formula	space group	case	experiment	functional	V/N [A^3/atom]
BaBi2O6	C2/c	-	-	r²SCAN	17
Bi2NiTi6	P-62m, No. 189	-	-	BEEF-vdW	19
Ca2MnO2SSeZn	P3m1, No. 156	-	-	MACE-MPA-0 (machine-learned potential)	19
Mg3S2Te	P-3m1	-	-	r²SCAN	20
CrO	P4_2/mmc, No. 131	(001)-plane biaxial strain: -2.4%	-	GGA-PBEsol	11
CoPtCu5	R3m	-	-	GGA-PBEsol	12
Al5CoCu2NiRu	Amm2, No. 38	-	-	GGA-PBEsol	12
C6H4ClNO2	P-1, No. 2	1.5 GPa	C6H4ClNO2 (P-1) at ambient pressure: volume 11.04 Å³/atom (90 K, diffraction)	rVV10	10
KNa2Pb2Cl8	P-1	-	-	PET-MAD-S 1.6 (machine-learned potential)	31
CuNiRu	Imm2, No. 44	2.5 GPa	-	GGA-PBEsol	12
TlCrO2Cl2	Pmm2	no spin	-	r2SCAN+rVV10	19
CaPdSi	P2_1/c, No. 14	-	-	r²SCAN	20
YRh3B2	P6/mmm	-	-	r²SCAN	13
MgPd4Pt4	I4/mmm, No. 139	-	-	GGA-PBEsol	15
ZrNbC	P-3m1	at 10 GPa	-	SevenNet-l3i5 (machine-learned potential)	15
As2La8SSeTe4	C2/m, No. 12	-	-	PET-OMat-S (machine-learned potential)	31